Simulation summary

monoclinic AlAsGa<sub>3</sub>N<sub>2</sub>P (space group #8) ((010) plane strained biaxially by -1.5%) was studied in DFT-LDA, where its longest center-to-vertex distance in the N coordination polyhedron equals 2.041 Å and its perpendicular strain ε<sub>⊥</sub> along the (010) normal equals 1.073 %.
A 2D sheet of BiSbSeTe<sub>2</sub> (uniaxially strained by -3% along a shortest lattice vector) was studied in DFT (PBEsol), where its effective mass of electrons equals 0.10 mₑ.
orthorhombic GeHfO<sub>8</sub>Zr<sub>2</sub> (space group #38) (at a pressure of 6 GPa) was studied in DFT (PBEsol), where its volume equals 11 Å³/atom.
Within DFT (PBE), HfZr2TiN4 (space group P4mm) is found to have a theoretical density of 8.403 g/cm3, a mean NN distance of 2.196 Å, an a of 3.193 Å, a c of 9.008 Å and an average distance from the Ti site to its 6 nearest neighbors of 2.235 Å.
Within PW91, cubic Ag<sub>7</sub>Nb (space group #229) is found to have an electronic density of states near the Fermi level (within about 0.2 eV) of 1.648 states/eV per atom.
trigonal C<sub>3</sub>NbTaW (space group #156) was studied in r2SCAN meta-GGA, where its volume equals 11 Å³/atom.
Within DFT (PBE), a 2D sheet of Bi<sub>2</sub>GeTe<sub>4</sub> (+1% in-plane biaxial strain) (remark: doubtful: the gap is so narrow that the bands may be inverted) is found to have a hole conductivity effective mass (directional harmonic mean) of 0.968 mₑ.
rhombohedral Bi<sub>2</sub>Te<sub>3</sub> (space group #166) ((0001) plane strained biaxially by -1.5%) was studied in PBE+D3(BJ), where its a equals 4.318 Å, its c equals 30.61 Å, its theoretical density equals 8.070 g/cm3, its mean NN distance equals 3.090 Å, its shortest Bi–neighbor distance in the first coordination shell equals 3.056 Å and its longest center-to-vertex distance in the Bi coordination polyhedron equals 3.226 Å. Experimentally, unstrained Bi2Te3 (rhombohedral layered, R-3m) has a = 4.389, c = 30.483 Å (single crystal, hexagonal setting, X-ray diffraction). Experimentally, unstrained Bi2Te3 (tellurobismuthite, Bi2Te2S type, R-3m) has a density of 7.862 g/cm³ (298 K, X-ray diffraction).
tetragonal ordered In<sub>0.75</sub>Ga<sub>0.25</sub>Te (space group #97) ((001) plane strained biaxially by +2%) was studied in DFT-LDA, where its volume equals 29 Å³/atom.
trigonal ordered InSe<sub>0.75</sub>S<sub>0.25</sub> (space group #156) was studied in PBE+D3 (remark: doubtful: it includes the strain energy of another functional's geometry), where its formation energy from the elements equals -0.5 eV atom⁻¹.
tetragonal CuO<sub>4</sub>Y<sub>2</sub> (space group #139) (in the unit cell of Pr<sub>2</sub>CuO<sub>4</sub>) was studied in DFT (PBEsol), where its mean NN distance equals 2.129 Å and its average distance from the Y site to its 8 nearest neighbors equals 2.457 Å.
orthorhombic O<sub>3</sub>SiZn (space group #72) was studied in DFT (PBEsol), where its calculated electronic band gap equals 3.5 eV.
MgH2MoO5 (space group P-1) (+2% uniaxial strain along [001]) was studied in DFT (PBE), where its a equals 5.731 Å, its b equals 5.838 Å, its c equals 7.138 Å, its theoretical density equals 3.013 g/cm3, its mean NN distance equals 1.544 Å and its shortest Mg–neighbor distance in the first coordination shell equals 2.078 Å. Experiment gives MgH2MoO5 (P-1) a = 5.662, b = 5.861, c = 6.869 Å (diffraction, on the paper's own axes).
Within DFT (PBEsol), AlBSb2 (space group R3m) (+2.25% biaxial strain in the (0001) plane) is found to have an electronic density of states near the Fermi level (within about 0.2 eV) of 0.044 states/eV per atom, an energy difference ΔE with respect to the unstrained lattice of 9.386 meV atom⁻¹ and an average in-plane stress (σ<sub>xx</sub> + σ<sub>yy</sub>)/2 (tensile > 0) of 2.807 GPa.
Within DFT (PBEsol), monoclinic Ge<sub>2</sub>O<sub>8</sub>SiSn (space group #6) ((001) plane strained biaxially by +0.5%) is found to have a longest center-to-vertex distance in the Ge coordination polyhedron of 1.922 Å and a perpendicular strain ε<sub>⊥</sub> along the (001) normal of -0.578 %.
Within PET-MAD-S 1.6 (machine-learned potential), C54 TiSi2 (space group Fddd) is found to have a formation energy from the elements of -0.5 eV atom⁻¹. In the lab, it shows a formation enthalpy of -42.9 kcal/mol (298 K).